Calculated properties

Al2B4As3PSb2 (Cm, monoclinic), -3% uniaxial strain along [010] by r2SCANh+SOC => calculated band gap Eg 0.70 eV
CsK5As2 (P3m1), on the lattice of CsK5P2 by r²SCAN => single-crystal elastic constant C33 35.29 GPa, single-crystal elastic constant C44 5.29 GPa, polycrystalline Poisson's ratio ν (Hill average) 0.316, speed of sound (longitudinal, polycrystalline) 3.232 km s⁻¹, vt (polycrystal) 1.676 km s⁻¹, Debye temperature (elastic) 167.8 K
lanthanum nickel sulfide La3Ni2S6 (I4/mmm, tetragonal) by optB86b-vdW => DOS near EF (about ±0.4 eV) 0.640 states/eV per atom
Kr (Im-3m, cubic) by evGW0@r2SCAN => calculated band gap Eg 12.23 eV [expt.: Kr (solid, Fm-3m): band gap 11.6 eV (single crystal)]
alpha-V2O5 (Pmmn) by B3PW91 => calculated smallest direct gap 4.145 eV, median energy of optical transitions 7.699 eV [expt.: smallest direct gap 2.3 eV (powder, diffuse reflectance)]
SrAgTeBr (P4/nmm, tetragonal), on the lattice of SrAgTeCl by HSE => calculated band gap Eg 2.32 eV
tungsten zirconium carbide W2Zr3C5 (R-3m, rhombohedral) by r²SCAN => DOS near EF (about ±0.2 eV) 0.256 states/eV per atom
silver aluminum sulfide AgAlS2 (R3m, rhombohedral) by HSEsol => electron band mass 0.20 m₀
VWMoMn (P42/mmc) by GGA-PBEsol => DOS near EF (about ±0.4 eV) 0.624 states/eV per atom, energy relative to the F-43m ordering 9.285 meV per atom
NiPd5C2 (C2) by r²SCAN => lattice parameter a 8.533 Å, cell length b 5.064 Å, c-axis lattice parameter 5.589 Å, density 10.12 g/cc, average nearest-neighbor distance ⟨dNN⟩ 1.985 Å, angle between the a and c axes of the conventional cell 123.3 °
Bi2S2Se (R-3m) by PET-OMat-S+D3(BJ) (machine-learned potential) => lowest zone-center optical phonon frequency (negative if imaginary) 42.12 cm^-1
GaAl3B2N6 (P3m1, trigonal), at 2.5 GPa by r²SCAN => volume per atom 9.0 Å3/atom